First-principles data

tetragonal Li$_{2}$MnCoAs$_{2}$ (P$\bar{4}$m2), biaxially strained by +2.4% in the (001) plane, cell otherwise fixed by revTPSS (remark: doubtful) → net magnetization 0.3 μB per atom
orthorhombic W$_{2}$MoSe$_{9}$ (Cmmm) by GGA-PBE → volume per atom 33 Å3/atom
Pb2FeNbO6 (Fm-3m), no spin by GGA-PBEsol (remark: doubtful) → DOS near E$_{F}$ (about ±0.4 eV) 0.418 states/eV per atom
tetragonal PtPb$_{4}$ (P4/nbm), under an applied pressure of 6 GPa by PET-OMAD-S (machine-learned potential) → volume per atom 24 Å3/atom [experiment: PtPb4 (P4/nbm) at ambient pressure: volume = 26.55 Å³/atom (diffraction)]
BiSbSe$_{3}$, 2D slab by PBE+D3 → formation energy from the elements -0.3 eV/atom
trigonal Co$_{2}$Ag$_{3}$Cu$_{11}$ (P3m1), uniaxially strained by -0.8% along [0001] by EAM (force field) → volume per atom 13 Å3/atom
trigonal ordered GaSe$_{0.5}$S$_{0.5}$ (P3m1), biaxially strained by -4.5% in the (0001) plane, cell otherwise fixed by r2SCAN+rVV10 → effective mass of electrons 0.44 m₀
tetragonal Zn$_{4}$ZrSb$_{2}$As$_{2}$ (P4/mmm) by GGA-PBEsol → volume per atom 22 Å3/atom
B2 TiPd (Pm-3m) by AM05 → formation energy from the elements -0.5 eV/atom
hexagonal CsRb$_{2}$Fe$_{3}$F$_{9}$ (P6$_{3}$/mmc) by PBE+U → volume per atom 16 Å3/atom
hexagonal CrNiAs (P$\bar{6}$2m), biaxially strained by -3.6% in the (0001) plane, cell otherwise fixed by GGA-PBE → maximum site-projected spin moment 2.526 Bohr magnetons, average in-plane stress (tensile positive) -12.47 GPa [experiment: unstrained CrNiAs (P-62m): ordered moment = 1.25 μB (powder, for Cr, neutron diffraction)]
rhombohedral Co$_{3}$PdSi$_{4}$ (R3), (10$\bar{1}$0) in-plane biaxial strain of +2% by r2SCAN meta-GGA → DOS near E$_{F}$ (about ±0.2 eV) 0.420 states/eV per atom